hexagonal Mo1 N2 V1 (P-6m2) (+2% (0001) biaxial strain) was studied in DFT-PBEsol, where its mean atomic volume equals 9.4 Å^3/atom.

cubic In1 O3 Sc1 (Pm-3m) was studied in SevenNet-0 (machine-learned potential), where its mean atomic volume equals 13.6 Å^3/atom.

Within DFT-PBEsol, trigonal Cd5 Te6 Zn1 (P31m) (+2% (0001) biaxial strain) is found to have a mean atomic volume of 34.0 Å^3/atom.

Within DFT-PBEsol, trigonal C2 Si1 Ti1 (P3m1) (+0.75% (0001) biaxial strain) is found to have a mean atomic volume of 11.5 Å^3/atom.

Within PET-OMat-S (machine-learned potential), cubic Cu1 Ga2 (Fm-3m) is found to have a mean atomic volume of 16.5 Å^3/atom. In the lab, Cu1 Ga2 (P4/mmm) shows a volume of 15.59 Å³/atom (diffraction).

Ti2Ta2Si3Ge (Pmm2) (+1.2% biaxial strain in the (001) plane) was studied in DFT-PBEsol, where its mean atomic volume equals 15.4 Å^3/atom.

rhombohedral Ag2 O2 Pt1 (R-3m) was studied in RPBE, where its mean atomic volume equals 17.3 Å^3/atom.

Within PET-OMat-S+D3(BJ) (machine-learned potential), In2Al2BAs5 (Cm) is found to have a mean atomic volume of 22.7 Å^3/atom.

H4MgZnO4 (C2/m) was studied in PET-OMat-S+D3(BJ) (machine-learned potential), where its mean atomic volume equals 8.1 Å^3/atom.

GaAlO3 (R3c) (-1.2% biaxial strain in the (0001) plane) was studied in DFT-PBEsol, where its mean atomic volume equals 9.0 Å^3/atom.

monoclinic Ag1 Cu2 Pt1 (P2/m) (-1% (001) biaxial strain) was studied in EAM (force field), where its mean atomic volume equals 13.5 Å^3/atom.

Within DFT-PBE, orthorhombic Co2 Sm1 Sn4 (Cmcm) is found to have a mean atomic volume of 20.8 Å^3/atom.